Computed values

formula & space group & system & theory & remark & E_vac − E_VBM [eV] & measured \\
\hline
Cs2TiBrICl4 & I4mm & (100) surface, 14.8 Å film & DFT-r2SCAN & - & 6.36 & - \\
(112̄0) rhombohedral aluminum carbide surface & R3̄m & thickness t = 8.3 Å & DFT (LDA) & - & 4.97 & - \\
rock-salt SrS & Fm-3m & (001) surface, 8.9 Å film & DFT-r2SCAN & - & 4.68 & - \\
Pb2SSe & P4/nmm & (100) surface, 4.3 Å film & HSE06@PBE & - & 5.22 & - \\
(010) orthorhombic Cd₂SeTe₂Zn surface & Imm2 & thickness t = 10.9 Å & DFT-PBEsol & - & 5.13 & - \\
rhombohedral BiI₆Sb & R3 & ultrathin sheet, 2L & HSE06@PBE & - & 6.54 & - \\
orthorhombic MgSiO₃ (magnesium metasilicate) & Pnma & (001) face, thickness t = 9.7 Å & DFT-PBEsol & - & 6.71 & - \\
CdZnSe2 & R3m & (11-20) surface, 6.2 Å film & DFT-r2SCAN & - & 5.92 & - \\
(100) orthorhombic Al₅As₂P₃ surface & Imm2 & thickness t = 7.9 Å & PBE+D3 & - & 5.75 & - \\
monoclinic BiSb₃Se₃Te₃ & Cm & ultrathin sheet, 2L & HSE06@PBE & doubtful & 4.72 & - \\
Al3BiAsSb & P3m1 & (11-20) surface, 4.3 Å film & DFT (LDA) & - & 5.34 & - \\
(112̄0) wurtzite cadmium selenide surface & - & thickness t = 10.8 Å & DFT-PBEsol & - & 5.76 & CdSe (wurtzite, P63mc): ionisation energy = 6.5 eV \\
monoclinic Cu2GeS3 & Cc & (010) surface, 16.7 Å film & DFT-PBEsol & - & 5.08 & - \\
TiO2 & Pnma & (010) surface, 5.7 Å film & DFT-PBEsol & - & 7.84 & TiO2 (phase not stated): ionisation energy = 7.3 eV \\
tetragonal indium gallium phosphide (In₂GaP₃) & I4̄m2 & (100) face, thickness t = 8.1 Å & HSE06@PBE & - & 5.60 & - \\
Li2FCl & P3m1 & (11-20) surface, 7.1 Å film & optB88-vdW & - & 7.41 & - \\
(110) tetragonal FH₃Na₄ surface & P4/mmm & thickness t = 11.8 Å & PBEsol+D3(BJ) & - & 4.26 & - \\
Ga2AsSb & Pmc21 & (010) surface, 14.6 Å film & vdW-DF-cx & - & 4.40 & - \\
(001) rutile-type calcium bromide surface & - & thickness t = 8.8 Å & SCAN & - & 6.93 & - \\
InGa5Te5Se & Cm & sheet, 2 layers & PBE+D3(BJ) & doubtful & 5.12 & - \\
MgCdSSe & P3m1 & (11-20) surface, 4.2 Å film & DFT-PBEsol & - & 6.35 & - \\
trigonal cadmium magnesium telluride (CdMgTe₂) & P3m1 & (112̄0) face, thickness t = 4.6 Å & HSE06@PBE & - & 6.25 & - \\
chalcopyrite CuInS2 & I-42d & (110) surface, 9.7 Å film & DFT-r2SCAN & - & 5.21 & CuInS2 (I-42d): ionisation energy = 5.05 eV \\
rhombohedral GeS (germanium monosulfide) & R3m & (112̄0) face, thickness t = 16.9 Å & DFT-PBEsol & - & 4.65 & GeS (orthorhombic layered, Pnma): ionisation energy = 5.74 eV (XPS) \\
Zn2STe & P3m1 & (11-20) surface, 6.1 Å film & DFT-HSE06 & - & 6.16 & - \\
rhombohedral tin cadmium telluride (SnCdTe₂) & R3̄m & (112̄0) face, thickness t = 8.9 Å & DFT-PBE & - & 4.60 & - \\
trigonal indium gallium selenide (InGaSe₂) & P3m1 & ultrathin sheet, 4L & HSE06@PBE & - & 5.75 & - \\
CaGeSi & R3m & (11-20) surface, 9.8 Å film & DFT-PBE & - & 3.25 & - \\
(001) α-cristobalite germania surface & - & thickness t = 9.1 Å & HSE03 & - & 9.13 & - \\
(110) zinc blende ZnSe surface & - & thickness t = 11.8 Å & DFT (LDA) & - & 5.79 & ionisation energy = 6.82 eV ((110) face, photothreshold) \\
SnGeO4 & P-421m & (100) surface, 6.9 Å film & DFT-r2SCAN & - & 8.37 & - \\
Li2AgBr3 & C2/m & (010) surface, 12.0 Å film & PBE+D3 & - & 5.92 & - \\